Q: What does LDA+U give for K2AuCoO4 (space group Pm)?
A: The largest spin moment on one atom is 3.059 μB.

Task: estimate the SCAN result for Ca2FeLaO6 (space group Fm-3m) (remark: not the ground state).
Answer: largest spin moment on one atom 2.589 μB

Q: What does HSE give for GdNbO4 (space group I41/amd) (lattice fixed to that of GdVO4)?
A: The largest spin moment on one atom is 6.923 μB.

Q: What does GGA-PBEsol give for La2Mn2O3Te2 (space group I4/mmm) ((100) biaxial strain, ε = -2.4%) (remark: doubtful: the result may have an error that comes from the set-up or the analysis)?
A: The largest spin moment on one atom is 3.707 μB.

Task: estimate the HSE result for GaInMnTe4 (space group I-4) (lattice fixed to that of MgInGaTe4).
Answer: largest spin moment on one atom 4.505 μB

Task: estimate the HSE result for Se2TbTl (space group R-3m).
Answer: largest spin moment on one atom 6.009 μB

Task: estimate the PBEsol+U result for F3InV (space group Pm-3m) ((111) biaxial strain, ε_∥ = -3%, ε_⊥ = 0).
Answer: largest spin moment on one atom 2.694 μB, energy relative to the unstrained cell 14.96 meV/atom and mean in-plane stress, positive in tension -5.942 GPa

Q: What does revTPSS give for As6C6Mn2Ru (space group P-31m)?
A: The largest spin moment on one atom is 4.159 μB.

Q: What does r²SCAN+rVV10 give for Mg2ZnCo2O5 (space group Imm2)?
A: The largest spin moment on one atom is 2.500 μB.

Task: estimate the HSE result for CoCu2Se2SiTe2 (space group C2) (remark: not the ground state).
Answer: largest spin moment on one atom 2.534 μB

Q: What does WC give for BaCaFeO5Sr (space group Imm2) (remark: doubtful: the k-mesh, or the interpolation on it, may be too coarse)?
A: The largest spin moment on one atom is 2.318 μB.

Task: estimate the HLE17 result for Mg3Mn3Se4Te2 (space group P3m1) (remark: not the ground state).
Answer: largest spin moment on one atom 4.555 μB

Task: estimate the MVS result for Cd2ClI5Mn (space group Cm) (+3% strain along the [100] axis, no transverse cell relaxation).
Answer: largest spin moment on one atom 4.515 μB

Task: estimate the HLE16 result for H4NiO2Br2 (space group C2/m).
Answer: largest spin moment on one atom 1.397 μB

Task: estimate the GGA-PBEsol result for F6FeLa (space group Fm-3m) ((110) biaxial strain, ε = -1.6%).
Answer: largest spin moment on one atom 4.043 μB, energy relative to the unstrained cell 3.814 meV/atom and mean in-plane stress, positive in tension -2.034 GPa

Task: estimate the r²SCAN result for C2MgMnO6 (space group R-3) ((10-10) biaxial strain, ε_∥ = -1.5%, ε_⊥ = 0).
Answer: largest spin moment on one atom 4.422 μB, energy relative to the unstrained cell 3.768 meV/atom and mean in-plane stress, positive in tension -4.287 GPa

Q: What does PBEsol+U give for BaCrO6SrTa (space group F-43m) (at 4 GPa) (remark: not the ground state)?
A: The largest spin moment on one atom is 2.694 μB.

Q: What does HISS give for CoCu2Se4Si (space group I-42m) (remark: not the ground state)?
A: The largest spin moment on one atom is 2.658 μB.

Q: What does HSE give for Ba2LaO6Ru (space group R-3) ((0001) biaxial strain, ε = -1.5%) (remark: not the ground state)?
A: The largest spin moment on one atom is 1.877 μB, the energy relative to the unstrained cell is 3.864 meV/atom and the mean in-plane stress, positive in tension is -2.544 GPa.
Experimentally, unstrained Ba2LaO6Ru (P-1) has an ordered moment of 1.96 μB (powder, for Ru, neutron diffraction).

Task: estimate the HSE result for MnO6Pd2Pt (space group Cmmm) ((001) biaxial strain, ε_∥ = +1.5%, ε_⊥ = 0).
Answer: largest spin moment on one atom 4.471 μB, energy relative to the unstrained cell 7.965 meV/atom and mean in-plane stress, positive in tension 7.431 GPa

Q: What does LDA give for MnTe4Zn3 (space group P-42m) ((110) biaxial strain, ε = +0.8%)?
A: The largest spin moment on one atom is 4.664 μB.

Task: estimate the r²SCAN result for SrRuTeO6 (space group P312) (-1.6% uniaxial strain along [0001]).
Answer: largest spin moment on one atom 1.300 μB, energy relative to the unstrained cell 1.018 meV/atom and uniaxial stress, positive in tension -1.435 GPa

Task: estimate the GGA-PBEsol result for MgMoBr6 (space group R-3) (remark: doubtful).
Answer: largest spin moment on one atom 1.552 μB

Q: What does HSE give for Cl6NiPt (space group R-3)?
A: The largest spin moment on one atom is 1.694 μB.